[PET-MAD-S 1.6 (machine-learned potential)] AgTeF6 (Fm-3m), +1.6% biaxial strain in the (111) plane: volume per atom = 20.2 Å^3/atom
[r²SCAN+D4] Al6PAs5 (C222): calculated energy gap = 1.73 eV
[GW (G₀W₀@HSE06)] cadmium titanate (CdTiO3) (R3c): calculated energy gap = 4.33 eV [experiment: CdTiO3 (Pnma): band gap = 2.8 eV (powder, diffuse reflectance)]
[SCAN] Ba2TiSnSe6 (Fm-3m) (remark: doubtful): density of states within about 0.2 eV of the Fermi energy = 0.361 states/eV per atom